TM predicts that rhombohedral KNbO3 (space group No. 160) (+1.5% axial strain in the [1-100] direction) has a strain energy of 1.222 meV atom⁻¹ and a σ (uniaxial, tension positive) of 2.192 GPa.

SCAN+rVV10 gives KRbGeAs2 (space group No. 46) (remark: doubtful: it includes the strain energy of another functional's geometry) a formation energy of -0.5 eV atom⁻¹.

PBEsol gives In2B3N5 (space group No. 119) (under 2 GPa pressure) a calculated bandgap energy of 0.6 eV.

MACE-MPA-0 (machine-learned potential) predicts that PbGe2 (space group No. 44) (at the lattice parameters of SnGe2) (remark: without LO-TO splitting) has a highest optical phonon frequency at Γ of 256 1/cm.

r2SCAN predicts that YInSc2Ga2N6 (space group No. 8) (remark: without LO-TO splitting) has a highest optical phonon frequency at Γ of 719 1/cm.

PBEsol gives FrBa2F5 (space group No. 139) (at the lattice parameters of FrPb2F5) (remark: without LO-TO splitting) a highest optical phonon frequency at Γ of 369 1/cm.

HISS gives CuAuHgSiSe4 (space group No. 82) a cell volume per atom of 24 Å³ per atom.

HSE06 predicts that ScCu4Zn (space group F-43m) has a lowest Γ-point phonon frequency excluding acoustic modes (imaginary reported as negative) of 89.87 1/cm.

r2SCAN predicts that Cs2KPdCl5F (space group No. 8) (remark: without LO-TO splitting) has a highest optical phonon frequency at Γ of 467 1/cm.

r2SCAN gives Rb2SrSnS4 (space group No. 121) (at the lattice parameters of K2SrSnS4) a lowest Γ-point phonon frequency excluding acoustic modes (imaginary reported as negative) of 71.49 1/cm, a direction-averaged optical dielectric constant of 4.297, a long-wavelength refractive index n_∞ averaged over polarisation directions of 2.073 and a double refraction (n_e − n_o) of 0.076.

PBEsol gives Cd3PFI2 (space group No. 6) a θ_D from elastic constants of 113.2 K.

r2SCAN predicts that Cs3FI2 (space group No. 164) has a formation energy of -2.2 eV atom⁻¹.

HISS predicts that CuAgB2S2Se2 (space group No. 5) has a calculated minimum direct band gap of 3.246 eV.

GW (G0W0 from HSE06) gives Ba2InO3Br (space group P4/nmm) (+2% biaxial strain in the (001) plane) a calculated minimum direct band gap of 4.163 eV.

rVV10 gives α-HgS (under biaxial strain of -0.8% in the (11-20) plane) a strain energy of 0.530 meV atom⁻¹ and an average in-plane stress (tensile positive) of -0.427 GPa.

N12 predicts that BSe (space group R-3m) has a calculated minimum direct band gap of 2.934 eV.

PET-OMat-S (machine-learned potential) predicts that Nb3Pd2 (space group I4/mmm) has a formation energy of -0.2 eV atom⁻¹.

r2SCAN predicts that Ga3Al2BAs6 (space group P3m1) has a calculated bandgap energy of 0.3 eV.

PET-OMat-S (machine-learned potential) gives Y2CoNiIn4 (space group No. 38) an aggregate shear-wave velocity V_S of 2.057 km/s and a θ_D from elastic constants of 248.7 K.

PBEsol predicts that MgTiPdIn (space group F-43m) has a formation energy of -0.3 eV atom⁻¹.

PBEsol predicts that Ag2MgI4 (space group P-42m) (remark: without LO-TO splitting) has a highest optical phonon frequency at Γ of 257 1/cm.

MACE-MPA-0 (machine-learned potential) predicts that Mn3Pt (space group No. 99) (remark: not the ground state; doubtful) has a cell volume per atom of 13 Å³ per atom. In the lab, Mn3Pt (Pm-3m) shows a volume of 14.08 Å³/atom (diffraction).

PBE0+SOC predicts that ordered Cd0.4Hg0.6S (space group No. 160) has a calculated minimum direct band gap of 1.536 eV.

HSE06 gives Co2PtNi (space group I4/mmm) (-2% biaxial strain in the (100) plane) a calculated bandgap energy of 0.0 eV.